Simulation summary

| Crystal | Symmetry | System | Method | Remark | Result | measured |
|---|---|---|---|---|---|---|
| Sn3Se4Te2 | P3m1 | - | optB88-vdW | - | density of states within about 0.2 eV of the Fermi level 0.309 states/eV per atom | - |
| NbIrSi | F$\bar{4}$3m, #216 | - | DFT (r2SCAN) | - | volume 17.3 Å³/atom | NbIrSi (Pnma): volume 14.76 Å³/atom (diffraction) |
| CoInO$_{4}$ | P2$_{1}$/c, #14 | - | MACE-MPA-0 (machine-learned potential) | - | volume 11.4 Å³/atom | - |
| Ta$_{2}$Al | I4/mmm, #139 | - | HSEsol+SOC | without LO-TO splitting | highest zone-center phonon 312 cm-1 | - |
| Ga$_{4}$NAs$_{2}$P | R3m, #160 | - | MS-B86bl | - | volume 19.6 Å³/atom | - |
| IrSbTe | Pca2$_{1}$, #29 | - | r2SCAN0 | - | theoretical band gap 1.85 eV | - |
| ordered FeSn$_{1.5}$Si$_{0.5}$ | I4mm, #107 | - | LAK | - | density of states within about 0.4 eV of the Fermi level 0.302 states/eV per atom; spin polarisation near the Fermi level 12.12 %; largest spin moment on one atom 2.343 μB | - |
| MgZn3Se3Te | Pmm2 | - | DFT (PBEsol) | - | transverse speed of sound in a polycrystal 2.156 km/s; elastic Debye temperature 247.0 K | - |
| Ta$_{2}$CN | P3m1, #156 | - | MACE-MPA-0 (machine-learned potential) | - | volume 13.0 Å³/atom | - |
| NaMgAs | F-43m | - | DFT (LDA) | - | theoretical smallest direct gap 1.029 eV | - |
| BeZn2STeSe | C2 | - | DFT (r2SCAN) | - | static dielectric constant 9.6 | - |
| YC | R-3m | - | PET-OMAD-S (machine-learned potential) | - | volume 15.6 Å³/atom | - |
| CsKGeCl$_{6}$ | F$\bar{4}$3m, #216 | - | DFT (r2SCAN) | - | static dielectric constant 8.0 | - |
| CsYS2O8 | P-3m1 | on the lattice of CsScS2O8 | r2SCAN+D3(BJ)-ATM | - | static dielectric constant 5.5 | - |
| CuAu-ordered copper indium sulfide | P$\bar{4}$m2, #115 | +2% biaxial strain in the (100) plane | MACE-MPA-0 (machine-learned potential) | - | lowest optical phonon at the zone centre (negative if imaginary) 66.29 cm⁻¹ | - |
| Ba$_{2}$RuInO$_{6}$ | Fm$\bar{3}$m, #225 | +0.5% biaxial strain in the (111) plane | DFT (r2SCAN) | not the ground state; without LO-TO splitting | highest zone-center phonon 754 cm-1 | - |
| LiInO2 | P3m1 | - | mTASK | - | theoretical smallest direct gap 4.484 eV | - |
| Ca$_{2}$RuIrGaSi | Pmm2, #25 | - | r2SCAN+rVV10 | doubtful: it includes the strain energy of another functional's geometry | energy of mixing from Ca2Ir2GaSi and Ca2Ru2GaSi in the P4mm structure -26.54 meV/atom | - |
| AgIn$_{2}$ | P4/nmm, #129 | - | vdW-DF-C09 | doubtful: it includes the strain energy of another functional's geometry | formation energy 0.01 eV/atom | - |
| KHgBiF$_{6}$ | P$\bar{6}$, #174 | - | DFT (r2SCAN) | - | mean electronic relative permittivity 3.089; long-wavelength refractive index (mean over directions) 1.758; birefringence (extraordinary less ordinary index) 0.073 | - |
| Ag$_{2}$Ga$_{2}$TeSe$_{3}$ | C2, #5 | - | hybrid DFT (HSE06) | - | theoretical band gap 1.32 eV | - |
| Heusler TaCo$_{2}$Ga | - | -3.6% biaxial strain in the (001) plane | DFT (PBEsol) | - | lowest optical phonon at the zone centre (negative if imaginary) 158.2 cm⁻¹ | - |
| Ag$_{2}$ZnSiSe$_{2}$S$_{2}$ | C2, #5 | - | DFT (PBEsol) | doubtful | mean electronic relative permittivity 7.755; long-wavelength refractive index (mean over directions) 2.785 | - |
| HfSn$_{2}$Te$_{6}$ | P$\bar{3}$m1, #164 | - | rev-vdW-DF2 | - | volume 32.6 Å³/atom | - |